Computed values

With DFT-PBE, we obtain for fluorite-type MgF2 a V/N of 10 Å^3/atom. As measured, MgF2 (P42/mnm) has a volume of 10.87 Å³/atom (diffraction).
With DFT-PBE, we obtain for cubic Sn3N4 (I-43d) a V/N of 15 Å^3/atom.
With DFT (r2SCAN), we obtain for hexagonal-diamond Ge (P63/mmc) a V/N of 23 Å^3/atom. Experimentally, Ge (Fd-3m) has a volume of 22.63 Å³/atom (298 K, diffraction).
Calculations on monoclinic BaCoNiF6 (Cc) with PBE+U yield a V/N of 16 Å^3/atom.
Calculations on hcp Sn (at 4.5 GPa) with BLYP yield a V/N of 28 Å^3/atom. As measured, Sn (I41/amd) at ambient pressure has a volume of 27.05 Å³/atom (diffraction).
Calculations on hexagonal MoRu3 (P-6m2) with DFT (r2SCAN) yield a V/N of 14 Å^3/atom.
Calculations on η-Hf3N2 (R-3m) (+1% uniaxial strain along [0001]) with DFT-PBE yield a V/N of 14 Å^3/atom.
With CHGNet 0.3.0 (machine-learned potential), we obtain for Cu2ZnGeTe4 (I-42m) a V/N of 28 Å^3/atom.
Calculations on trigonal TiPtS2Se2 (P3m1) with PBE+D3(BJ) yield a V/N of 20 Å^3/atom.
With SevenNet-l3i5 (machine-learned potential), we obtain for monoclinic TiWO5 (Cc) a V/N of 12 Å^3/atom.
With DFT-PBEsol, we obtain for In2NP (P3m1) (-0.8% uniaxial strain along [1-100]) a V/N of 20 Å^3/atom.
Calculations on orthorhombic W3MoS4Se4 (Pmm2) with PET-OMat-S+D3(BJ) (machine-learned potential) yield a V/N of 19 Å^3/atom.
With DFT-PBEsol, we obtain for orthorhombic Na2PdBr3Cl (Amm2) a V/N of 26 Å^3/atom.
Calculations on trigonal Ge3C (P3m1) with DFT-PBEsol yield a V/N of 17 Å^3/atom.
With PET-OMat-S (machine-learned potential), we obtain for monoclinic Ge3Sc2Se3Te3 (C2/m) (+1.6% uniaxial strain along [001]) a V/N of 26 Å^3/atom.
With SevenNet-l3i5 (machine-learned potential), we obtain for wurtzite CdS (P6_3mc) (-1.6% uniaxial strain along [11-20]) a V/N of 26 Å^3/atom. In the lab, unstrained CdS (P63mc) shows a volume of 25.12 Å³/atom (diffraction).
Calculations on orthorhombic Ni2Ag3Cu2Ga (Pmmm) (at 6 GPa) with PET-MAD-S 1.6 (machine-learned potential) yield a V/N of 13 Å^3/atom.
Calculations on SnSi2 (C2/m) (+2% uniaxial strain along [001]) with DFT-PBEsol yield a V/N of 24 Å^3/atom.
Calculations on Fe2GaO4 (Imma) (+0.5% biaxial strain in the (100) plane) with DFT-PBEsol yield a V/N of 10 Å^3/atom.
With CHGNet 0.3.0 (machine-learned potential), we obtain for ZrCoBi (F-43m) (+3% biaxial strain in the (110) plane) a V/N of 21 Å^3/atom.
Calculations on tetragonal Ba2TiTaO6 (P4/mmm) with SevenNet-0 (machine-learned potential) yield a V/N of 14 Å^3/atom.
Calculations on cubic Li2AuGa (F-43m) (at 15 GPa) with MS2 yield a V/N of 12 Å^3/atom. In the lab, Li2AuGa (F-43m) at ambient pressure shows a volume of 14.81 Å³/atom (diffraction).
Calculations on tetragonal Li2PbTa2O7 (I4/mmm) with SevenNet-0 (machine-learned potential) yield a V/N of 12 Å^3/atom.
With revPBE, we obtain for B2 VFe (-0.5% biaxial strain in the (001) plane) a V/N of 12 Å^3/atom. In experiments on unstrained VFe (Pm-3m), the volume is 12.32 Å³/atom (diffraction).
Calculations on trigonal Cu2RhPt (P3m1) with DFT-PBEsol yield a V/N of 13 Å^3/atom.
With PET-OMat-S (machine-learned potential), we obtain for In2GaAuSb4 (R3m) a V/N of 33 Å^3/atom.
Calculations on ReRhPdSn (F-43m) (at 15 GPa) with DFT-PBE yield a V/N of 15 Å^3/atom.
Calculations on rhombohedral WSSe (R3m) with PBE+D3(BJ) yield a V/N of 18 Å^3/atom.
Calculations on orthorhombic B2NP (Amm2) (at 3 GPa) with r²SCAN+D3(BJ) yield a V/N of 12 Å^3/atom.
With PW91, we obtain for trigonal Pb3Se2Te (P-3m1) (-1.5% biaxial strain in the (0001) plane) a V/N of 31 Å^3/atom.
With PET-OMAD-S (machine-learned potential), we obtain for hexagonal WPb2 (P6_222) a V/N of 22 Å^3/atom.
With rigid-ion Morse (force field), we obtain for SnGe2SiO8 (C2/m) (-0.5% uniaxial strain along [001]) a V/N of 10 Å^3/atom.